Calculated properties

compound & space group & system & method & remark & result & observed \\
\hline
YNbMo4 & F-43m & neutral yttrium-on-niobium antisite defect, relative to the pure elements, supercell of 24 atoms & DFT (PBEsol) & - & E_form 0.29 eV & - \\
La & - & (0001) film, about 9 Å thick, with Sc for the outermost La & rSCAN & - & workfunction 3.36 eV & - \\
PbS & P63mc & - & r2SCAN meta-GGA & - & computed energy gap 0.83 eV & PbS (phase not stated): band gap = 0.41 eV (direct, bulk) \\
skippenite (Bi2Se2Te) & - & nanosheet, 1-layer & PBE+D3(BJ) & - & CBM depth below vacuum 4.72 eV & - \\
orthorhombic tridymite (SiO2) & C2221 & - & DFT (PBE) & - & ΔE_f -2.78 eV atom⁻¹ & SiO2 (phase not stated): formation enthalpy = -910.9 kJ/mol (298 K) \\
LiPdAl2 & Fm-3m & Ag substituting for Li, 1 in 8 & r2SCAN meta-GGA & - & cell parameter a 6.081 Å; average distance from the impurity site to the 8 nearest atoms 2.671 Å; per-atom volume change ΔV/V_0 1.148 % & - \\
1T-NbSe2 & - & - & DFT-LDA & - & DOS near E_F (about ±0.2 eV) 0.551 states/eV per atom; average band velocity magnitude at E_F 5.120 10⁵ m/s & - \\
wolframite-type ZnWO4 & - & - & vdW-DF-cx & - & cell volume per atom 11.1 Å^3/atom & volume = 11.07 Å³/atom (293 K, diffraction) \\
ordered Hf0.5ZrTi0.5N & Amm2 & oxygen substitutional on nitrogen (next to 2 Hf, 2 Ti and 2 Zr), 1 in every 8 substituted & MACE-MPA-0 (machine-learned potential) & - & substitutional energy -1.58 eV & - \\
SnPbSeTe & P4/nmm & (100) surface, film thickness 8.8 Å & r2SCAN meta-GGA & - & ionization potential 4.51 eV & - \\
Rb2Al2As2O7 & Imm2 & N substituting for O (3-fold site), 14.3% N & HSE06@PBE & doubtful & computed largest energy gap near the Fermi level 2.409 eV & - \\
MoTe2 & P21/m & sheet, 1 layer & PBE+D3(BJ) & - & cleaving energy 0.59 J m-2 & - \\
ScMnAu4 & C2/m & (010) surface, film thickness 3.6 Å & DFT (PBE) & - & computed energy gap 0.00 eV & - \\
HfScW2Mo2 & Imm2 & - & WC & - & DOS near E_F (about ±0.4 eV) 0.787 states/eV per atom & - \\
TaW2Ge2Si4 & Cm & (010) surface, 4.6 Å film & r2SCAN meta-GGA & - & workfunction 4.54 eV & - \\
WMoSe4 & Pmma & sheet, 1 layer & PET-OMAD-S+D3(BJ) (machine-learned potential) & - & cleaving energy 0.89 J m-2 & - \\